When SnZnTeO₆ (P312, no. 149) is calculated with MACE-MPA-0 (machine-learned potential) (remark: without LO-TO splitting), the ω_max(Γ) is 627 cm^-1. We ran PET-OMat-S (machine-learned potential) on LiNaK₂TeSe (I2₁2₁2₁, no. 24) and found that its aggregate shear-wave velocity V_S is 1.907 km/s and its Debye temperature from elastic constants is 202.0 K. We ran r2SCAN+rVV10 on Mg₂SiGeSb₄ (I-4, no. 82) and found that its reciprocal of the direction-averaged inverse hole effective mass is 0.172 m₀ and its formation energy referenced to the I-42d phases of MgGeSb₂ and MgSiSb₂ is -0.429 meV/atom. When AgLiF₂ (R-3m, no. 166) is calculated with BEEF-vdW, the heat of formation is -2.08 eV/atom. We ran r2SCAN+rVV10 on Sn₃YSb₄ (Pm-3m, no. 221) (remark: doubtful: it includes the strain energy of another functional's geometry) and found that its formation energy referenced to the Fm-3m phases of SnSb and YSb is 96.54 meV/atom. When Ni₂PdSc₃ (P4/mmm, no. 123) is calculated with vdW-DF, the DOS within ~0.2 eV of E_F is 0.650 states/eV per atom. When ScNi4Cd (F-43m) is calculated with HISS, the cell volume per atom is 13.1 Å³/atom. We ran HSE on AuRb₅I₄ (I4/mmm, no. 139) (+1% equibiaxial strain in (001)) and found that its calculated E_g is 3.53 eV. We ran rVV10 on PtSnTi₂Se₈ (P2/m, no. 10) and found that its cell volume per atom is 23.8 Å³/atom. We ran GFN1-xTB (tight binding) on Sn2SiGe5 (Cm) (+2% biaxial strain in the (001) plane) and found that its cell volume per atom is 26.2 Å³/atom. We ran HSE on AuCsF₆ (R-3m, no. 166) (-0.5% equibiaxial strain in (0001)) (remark: without LO-TO splitting) and found that its ω_max(Γ) is 642 cm^-1. When unstrained AuCsF6 (R-3) is measured, the highest zone-centre phonon is 640 cm⁻¹ (powder, infrared absorption). When Sb3Al2N5 (I-4m2) is calculated with r²SCAN, the cell volume per atom is 14.7 Å³/atom.